[r2SCAN] monoclinic MgAg4Au (C2/m): B_0 = 101 GPa
[r2SCAN] tetragonal W2FeIr9 (P4/mmm): B_0 = 345 GPa
[r2SCAN] TaP (I41md): B_0 = 215 GPa [experimental value: bulk modulus = 225 GPa (synchrotron XRD in a diamond anvil cell)]
[r2SCAN] monoclinic Ca2ZnGe (P21/m): B_0 = 44 GPa
[r2SCAN] orthorhombic Ca2Ir3Al9 (Cmcm): B_0 = 120 GPa
[r2SCAN] tetragonal MgZr2Ir3 (P4/mmm): B_0 = 168 GPa
[r2SCAN] tetragonal Ca5Mg4Rh4 (I4/m): B_0 = 54 GPa
[r2SCAN] orthorhombic SrMgPdZn2 (Imm2): B_0 = 54 GPa
[r2SCAN] rhombohedral Lu3ScO6 (R-3): B_0 = 168 GPa
[r2SCAN+rVV10] monoclinic C6H10N2S2 (C2/c): B_0 = 14 GPa
[r2SCAN] orthorhombic Ba3Ca2Ag3 (Cmcm): B_0 = 20 GPa
[r2SCAN+rVV10] Sr2SnTe4 (Ama2): B_0 = 25 GPa
[r2SCAN] cubic ScWFe4 (F-43m): B_0 = 163 GPa
[r2SCAN+rVV10] monoclinic C6H4Cl2N2NiO (P2/c): B_0 = 26 GPa
[r2SCAN] cubic CuSn4S8 (F-43m): B_0 = 58 GPa
[r2SCAN] monoclinic Sr2Zn3Ga (Cm): B_0 = 40 GPa
[r2SCAN] TaPdAu (Imm2): B_0 = 220 GPa
[r2SCAN] hexagonal CaMgNi3B (P6/mmm): B_0 = 103 GPa
[r2SCAN+rVV10] monoclinic AuTa2Se6 (C2/m): B_0 = 40 GPa
[r2SCAN] tetragonal Y2Cu2O2TeSe (P4mm): B_0 = 86 GPa
[r2SCAN] cubic Ti6IrBi (Pm-3): B_0 = 139 GPa
[r2SCAN+rVV10] α-NaFeO2-type KBiSe2: B_0 = 38 GPa
[r2SCAN] alpha-Na2S2: B_0 = 30 GPa
[r2SCAN+rVV10] La4AuTe2Se (P2/m): B_0 = 62 GPa